Computed values

When an atomically thin sheet of TaS$_{2}$ (two layers, turned 180°, S over S) is calculated with LDA (VWN), the density of states within about 0.2 eV of the Fermi level is 0.792 states/eV per atom.

We ran r2SCAN on SrCaAg$_{2}$P$_{2}$ (P$\bar{3}$m1, trigonal) and found that its bulk modulus is 65 GPa.

We ran HISS on TaRuGe (Pnma, orthorhombic) and found that its density of states within about 0.4 eV of the Fermi level is 0.404 states/eV per atom.

When SrSe$_{2}$Te (P$\bar{4}$2$_{1}$m, tetragonal) is calculated with r2SCAN, the mean electron effective mass is 0.92 electron masses.

We ran PET-OMAD-S+D3(BJ) (machine-learned potential) on an atomically thin sheet of BSe (two layers, turned 180°, Se over a hollow) and found that its binding energy of the two layers is 0.506 J/m².

When K2ScInO4 (P-3m1) (1 + 1 superlattice) is calculated with PBEsol, the hole mass (harmonic mean over directions) is 1.185 m_e and the median energy of the optical transitions is 8.042 eV.

When Sr$_{4}$Hg$_{3}$Ga (Pmm2, orthorhombic) is calculated with LDA (remark: doubtful: it includes the strain energy of another functional's geometry), the formation energy is -0.52 eV per atom.

When LaYMnRh2 (Pmmm) (1 + 1 superlattice) is calculated with PET-OMat-S (machine-learned potential), the formation energy is -0.53 eV per atom.

When Rb$_{2}$Pt$_{3}$Se$_{4}$ (Fmmm, orthorhombic) is calculated with PBEsol, the volume is 27.0 Å³ per atom.

We ran MS1 on ErPdAsP (P4/nmm, tetragonal) and found that its theoretical band gap is 0.00 eV.

Measurements on GeO2 (P42/mnm) find a shear modulus of 150 GPa (tetragonal, isotropic average), a Young's modulus of 378 GPa (tetragonal), a C11 of 337.2 GPa (rutile structure, 298 K), a C13 of 187.4 GPa (rutile structure, 298 K), a C33 of 599.4 GPa (rutile structure, 298 K) and a C44 of 161.5 GPa (single crystal, ultrasonics). When rutile GeO2 (P42/mnm) is calculated with HSE06, the shear modulus (Hill average) is 151.5 GPa, the Young's modulus (Hill average) is 379.1 GPa, the elastic constant C11 is 334.5 GPa, the elastic constant C13 is 182.2 GPa, the elastic constant C33 is 599.6 GPa and the elastic constant C44 is 158.2 GPa.

We ran PET-OMat-S (machine-learned potential) on Nb3TaTiMo2 (R-3m) (2 + 2 superlattice) and found that its bulk modulus is 180 GPa.

We ran HSE06 on Rb$_{2}$Sn$_{2}$AsBi (P3m1, trigonal) and found that its volume is 37.5 Å³ per atom.

When BeMgCdSSe$_{2}$ (Pmm2, orthorhombic) (1 + 1 superlattice) is calculated with r2SCAN, the formation energy is -1.03 eV per atom.

When MgHgCd$_{2}$Se$_{4}$ (P222$_{1}$, orthorhombic) (2 + 2 superlattice) is calculated with PBEsol, the mean electron effective mass is 0.06 electron masses.

When In$_{2}$Se (R$\bar{3}$m, rhombohedral) is calculated with HISS, the volume is 27.5 Å³ per atom.

We ran r²SCAN+SOC on BaSrAu$_{2}$P$_{2}$ (Pmm2, orthorhombic) (2 + 2 superlattice) (remark: doubtful: it includes the strain energy of another functional's geometry) and found that its formation energy is -0.96 eV per atom.

We ran PET-OMat-S (machine-learned potential) on Gd$_{2}$VAsO$_{8}$ (I$\bar{4}$m2, tetragonal) (1 + 1 superlattice) and found that its shear modulus (Hill average) is 47.33 GPa, its Young's modulus (Hill average) is 125.0 GPa, its highest zone-centre vibration of the computed cell is 854.5 cm⁻¹, its Poisson's ratio (Hill average) is 0.320, its longitudinal speed of sound in a polycrystal is 5.673 km/s and its transverse speed of sound in a polycrystal is 2.918 km/s.

When MnIrPt$_{2}$ (P4/mmm, tetragonal) is calculated with r2SCAN (remark: not the ground state), the bulk modulus is 249 GPa.

When Br4 H2 Lu1 Sc1 (No. 164) (2:2 superlattice) is calculated with MS0, the hole mass (harmonic mean over directions) is 2.248 m_e.

We ran PET-OMat-S (machine-learned potential) on Hf$_{6}$SnGeN$_{2}$ (C2/m, monoclinic) (2 + 2 superlattice) and found that its shear modulus (Hill average) is 70.45 GPa, its Young's modulus (Hill average) is 182.9 GPa, its Poisson's ratio (Hill average) is 0.298, its longitudinal speed of sound in a polycrystal is 4.412 km/s, its transverse speed of sound in a polycrystal is 2.367 km/s and its elastic Debye temperature is 305.8 K.

We ran SCAN on NbCo$_{2}$Ga (Fm$\bar{3}$m, cubic) and found that its theoretical band gap is 0.00 eV.

When WMoAsPBr2 (P3m1) ((1+1) SL) is calculated with HSE06+D3(BJ), the theoretical band gap is 0.78 eV.

We ran HSE06 on W$_{4}$B$_{3}$C$_{3}$ (Amm2, orthorhombic) (1 + 1 superlattice) (remark: doubtful: the cells may differ in a second way, such as a distortion that only some of them made, so their differences needn't come from the stated change) and found that its volume is 11.8 Å³ per atom.

We ran PBEsol on BaMg2Sb2 (I4/mmm) and found that its onset of strong absorption (10 per μm) is 1.475 eV, its reflectance at 589 nm is 43.85 %, its refractive index at 589 nm is 4.356, its extinction coefficient at 589 nm is 1.530, its refractive index at 193 nm is 0.633 and its extinction coefficient at 193 nm is 1.977.

We ran SOGGA on Cs$_{2}$MnCdBr$_{6}$ (P$\bar{3}$m1, trigonal) (1 + 1 superlattice) (remark: doubtful) and found that its mean electron effective mass is 2.19 electron masses.

When ordered Al$_{0.5}$Ga$_{0.5}$N (P3m1, trigonal) (2 + 2 superlattice) is calculated with HSE06, the theoretical band gap is 4.15 eV.

We ran GAM on Fe2Pd3Au (Cmmm) (remark: doubtful: it includes the strain energy of another functional's geometry) and found that its formation energy is -0.01 eV per atom.

When RbInAsH (P6$_{3}$mc, hexagonal) is calculated with PBEsol, the volume is 25.6 Å³ per atom.

We ran r2SCAN on CoCu$_{3}$ (I4/mmm, tetragonal) and found that its lattice constant a is 3.610 Å, its lattice constant c is 7.076 Å, its density is 8.987 g/cm³, its mean distance to the nearest neighbour is 2.527 Å and its mean distance from Cu to its 12 nearest neighbours is 2.536 Å.

Experiment gives YTaO4 (phase not stated) a density of 7.5 g/cm³ (Nb-activated phosphor). We ran HSE06 on YTaO$_{4}$ (Cmc2$_{1}$, orthorhombic) and found that its density is 7.014 g/cm³, its mean distance to the nearest neighbour is 1.994 Å, its lattice constant a is 3.838 Å, its lattice constant b is 15.24 Å, its lattice constant c is 5.404 Å and its mean distance from Y to its 9 nearest neighbours is 2.587 Å.

We ran AM05 on ordered Cr$_{4}$In$_{0.5}$Ga$_{0.5}$ (P4/m, tetragonal) (1 + 1 superlattice) (remark: not the ground state; doubtful) and found that its reflectance at 589 nm is 64.91 %, its refractive index at 589 nm is 4.981, its extinction coefficient at 589 nm is 4.583, its refractive index at 193 nm is 1.524 and its extinction coefficient at 193 nm is 2.312.